First-principles data

| compound | space group | method | volume per atom [Å³ per atom] | expt. |
|---|---|---|---|---|
| zinc-blende CdSe | F-43m | BLYP+D3(BJ)+SOC | 28.6 | CdSe (P63mc): volume 28.05 Å³/atom (diffraction) |